DFT results

tetragonal AlNb (I41/amd)
functional: GGA-PBE
remark: doubtful: it includes the strain energy of another functional's geometry
energy of formation: -0.25 eV per atom

rock-salt MgS (Fm-3m)
functional: PET-OMAD-S (machine-learned potential)
shear modulus (Hill average): 54.18 GPa
Young's modulus (Hill average): 129.7 GPa
elastic constant C11: 144.8 GPa
elastic constant C12: 34.62 GPa
elastic constant C44: 53.58 GPa
Poisson's ratio (Hill average): 0.197

MoSiC2 (P-4m2)
functional: SevenNet-0 (machine-learned potential)
lowest optical phonon at the zone centre (negative if imaginary): 161.2 cm⁻¹

anatase TiO2 (I41/amd), at 3 GPa
functional: DFT-LDA
calculated smallest direct gap: 2.387 eV
experiment: TiO2 (anatase, I41/amd) at ambient pressure: smallest direct gap = 3.98 eV (experiment quoted from earlier work)

osarsite (OsAsS) (P21/c)
functional: GGA-PBEsol
volume: 16.2 Å³ per atom

zinc-blende ZnTe, +0.5% equibiaxial strain in (001)
functional: LAK
hole mass (harmonic mean over directions): 0.234 m_e
energy relative to the unstrained cell: 0.940 meV/atom
mean in-plane stress, positive in tension: 0.305 GPa
experiment: unstrained ZnTe (F-43m): hole mass = 0.6 m_e (300 K)

trigonal InLu2N3 (P-3m1)
functional: PET-MAD-S 1.6 (machine-learned potential)
shear modulus (Hill average): 111.0 GPa
Young's modulus (Hill average): 274.9 GPa
elastic constant C11: 353.0 GPa
elastic constant C12: 88.70 GPa
elastic constant C13: 84.68 GPa
elastic constant C33: 356.3 GPa

tetragonal Al3Mo2 (I4/mmm)
functional: GGA-PBEsol
density of states within about 0.2 eV of the Fermi level: 0.551 states/eV per atom
shear modulus (Hill average): 63.97 GPa
Young's modulus (Hill average): 168.2 GPa
elastic constant C11: 179.8 GPa
elastic constant C12: 147.7 GPa
elastic constant C13: 113.7 GPa